| Formula | Space group | Method | Remark | Result | experiment |
|---|---|---|---|---|---|
| I2O6Sr | P-3 | HSE06+D3 | - | calculated Eg^dir 5.85 eV; ρ_calc 5.06 g/cm^3 | I2O6Sr (P-1): density = 5.045 g/cm³ (288 K) |
| Mn7Rh3 | I4_1md | DFT (r2SCAN) | - | max. atomic moment 3.81 μB; magnetisation μ0M 0.00 T; abs(P(EF)) 0.0 %; energy advantage of parallel spin alignment over the best alternative arrangement -363 meV per magnetic atom | - |
| BC4CoN4 | P4_2/mmc | DFT (r2SCAN) | - | ρ_calc 1.08 g/cm^3; energy relative to competing phases 432 meV/atom; atomisation energy per atom 5.90 eV atom⁻¹ | - |
| Cl4CrNa2 | Ibam | r2SCAN+U | - | calculated Eg^dir 2.96 eV | - |
| F4Re | P2/c | r2SCAN+rVV10 | - | formation enthalpy -2.13 eV atom⁻¹ | - |
| GeP2S | Pmn2_1 | r2SCAN+rVV10 | - | ρ_calc 3.26 g/cm^3; energy relative to competing phases 63 meV/atom; atomisation energy per atom 3.67 eV atom⁻¹ | - |
| half-Heusler LiMgSb | F-43m | r2SCAN+rVV10 | - | formation enthalpy -0.68 eV atom⁻¹ | - |
| Ba2N3P | Cmcm | DFT-PBE | - | ρ_calc 5.49 g/cm^3; energy relative to competing phases 51 meV/atom; atomisation energy per atom 4.65 eV atom⁻¹ | - |
| C3Cr2La2 | C2/m | DFT-PBEsol | - | formation enthalpy -0.23 eV atom⁻¹ | - |
| Sm3Lu3MoTe2 | Amm2 | the Hubbard-I limit (on PBEsol, with multiplets scaled to measurement) | - | position of the empty 4f level relative to EF 0.69 eV; mean lanthanide oxidation state in the Hubbard-I limit 3 | - |
| Co3O8Sr2 | P-1 | r2SCAN+U | the magnetic order is undecided | max. atomic moment 0.92 μB; magnetisation μ0M 0.00 T; energy advantage of parallel spin alignment over the best alternative arrangement -5 meV per magnetic atom | - |
| CrIrO4 | Pmmm | DFT (r2SCAN) | - | magnetic moment per atom 0.27 Bohr magnetons per atom | - |
| HfSTm | Pnma | DFT (r2SCAN) | - | formation enthalpy -1.22 eV atom⁻¹ | - |
| CdSiTe4Tl2 | I-42m | DFT (r2SCAN) | - | ρ_calc 6.73 g/cm^3; energy relative to competing phases -13 meV/atom; atomisation energy per atom 2.74 eV atom⁻¹ | density = 7.075 g/cm³ (tetragonal, X-ray density) |
| MnOF | P41212 | r2SCAN+U | - | volume 10.8 Å³ per atom | - |
| Gd2MoRu3 | P6_3/mmc | DFT (r2SCAN) | - | volume 18.3 Å³ per atom | - |